| Compound | Symmetry | Case | Method | Remark | Result | experimental value |
|---|---|---|---|---|---|---|
| ScSbSTe2 | - | sheet | MACE-MPA-0 (machine-learned potential) | without LO-TO splitting | maximum zone-center phonon frequency (no LO-TO splitting) 272 cm-1 | - |
| SrBVO5 | P3_121, No. 152 | - | r2SCAN | - | net magnetic moment μ 0.00 μ_B/atom | - |
| magnesium chloride (MgCl2) | Ibam, No. 72 | - | PBE+D3(BJ) | - | ρ 2.067 g cm⁻³; average nearest-neighbor distance 2.371 Å; unit-cell edge length a 6.153 Å; lattice constant c 6.480 Å; Mg-site bond length averaged over the 4 nearest neighbours 2.371 Å | MgCl2 (R-3m): density = 2.325 g/cm³ (298 K) |
| Li3Bi | P63/mmc | -1.6% uniaxial strain along [0001] | PBE | - | directionally averaged hole effective mass (harmonic mean) 0.242 mₑ; strain energy 1.356 meV atom⁻¹; σ (uniaxial, tension positive) -1.110 GPa | - |
| neodymium yttrium vanadium boride (NdYV8B2) | P6/mmm, No. 191 | - | PBE | - | unit-cell edge length a 5.500 Å; lattice constant c 7.047 Å | - |
| sodium iron arsenide (NaFe2As2) | I4/mmm, No. 139 | - | PBEsol | doubtful: it includes the strain energy of another functional's geometry | formation energy from the elements -0.22 eV atom⁻¹ | - |
| CsMnF3 | Pm-3m | on the lattice of RbMnF3 | PBE+U | - | largest single-site spin moment (m_max) 4.542 μ_B | unstrained CsMnF3 (Pm-3m): ordered moment = 4.77 μB (for Mn, 10 K, neutron powder diffraction) |
| ordered Ta0.5Nb0.5Mo | C2/m, No. 12 | - | PBEsol | - | cell volume per atom 16.3 A^3/atom | - |
| Pb3GeSSe2Te | - | sheet | PBEsol | doubtful | effective mass of electrons 0.14 mₑ | - |
| Ge2Sc2Te5 | P-3m1 | -2.4% biaxial strain in the (0001) plane | LDA | - | cell volume per atom 26.3 A^3/atom | - |
| KGeI3 | R3m, No. 160 | - | LDA | - | formation energy from the elements -1.07 eV atom⁻¹ | - |
| InGaNSb | R3m, No. 160 | +1.6% biaxial strain in the (0001) plane | MACE-MPA-0 (machine-learned potential) | - | cell volume per atom 22.7 A^3/atom | - |